DFT results

Crystal, Symmetry, Theory, Energy of formation [eV per atom], experimental value
La5Ni2Al, I4/mcm, r2SCAN, -0.24, -
AlGeHf4N2, P-6m2, r2SCAN, -1.18, -
Bi25FeO39 (bismuth iron oxide), R3, r2SCAN+U, -1.38, "Bi25FeO39 (I23): formation enthalpy -7701 kJ/mol (298.15 K, solution calorimetry)"
GeInSe5Sr2, Cmc21, r2SCAN+rVV10, -1.31, -
Ca5Ni, Pnma, r2SCAN, -0.01, -
yellow-phase CsI3Pb, -, r2SCAN+rVV10, -1.20, formation enthalpy -538.9 kJ/mol (solution calorimetry in DMSO)
A15 BiNb3, -, r2SCAN, -0.05, -
RbTl2In3F12 (rubidium thallium indium fluoride), R-3m, r2SCAN, -2.67, -
Mg2Zn5Ga3, Ibam, r2SCAN, -0.04, -
Rb2Se3Si, C2/m, r2SCAN+rVV10, -1.15, -
La2MgGe3, Pnma, r2SCAN, -0.81, -
Pd-Pt compound Pd3Pt5, R-3m, r2SCAN, -0.04, -